DFT results

SevenNet-0 (machine-learned potential) run on intermetallic MgHfIrZn in F-43m, No. 216 finished: volume = 17.0 Å³/atom
DFT-r2SCAN run on NaAlSe2 in C2 finished: volume = 36.9 Å³/atom; vs observed: NaAlSe2 (C2/c): volume = 24.88 Å³/atom (diffraction)